When Mg₄Ta₂S₉ (space group P3̄c1) is calculated with MACE-MPA-0 (machine-learned potential), the bulk modulus B is 66 GPa. When FeGa₂Te₄ (space group P4̄2m) is calculated with GGA-PBE, the enthalpy of formation is -0.19 eV per atom. When Al2TeSe (space group R3m) is calculated with PBE+D3(BJ) (remark: without LO-TO splitting), the highest phonon wavenumber at q = 0 (without LO–TO splitting) is 447 cm⁻¹. We ran PET-OMat-S (machine-learned potential) on Nb₃VN₄ (space group P6̄m2) and found that its enthalpy of formation is -1.12 eV per atom. When Ti₂NbCN₂ (space group Imm2) (using the Zr₂NbCN₂ cell parameters) is calculated with WC, the near-Fermi-level density of states (DOS, window half-width ≈ 0.2 eV) is 0.436 states/eV per atom. We ran PBE+D3(BJ) on NaSb (space group P6₃/mmc) and found that its V/N is 35.9 Å^3/atom. When NaSb (P21/c) is measured, the volume is 29.80 Å³/atom (diffraction). We ran PBE+D3(BJ) on CdHgTe2 (space group R3m) and found that its V/N is 34.7 Å^3/atom. We ran LDA on SnPtS₂Se₂ (space group C2/m) and found that its V/N is 21.8 Å^3/atom.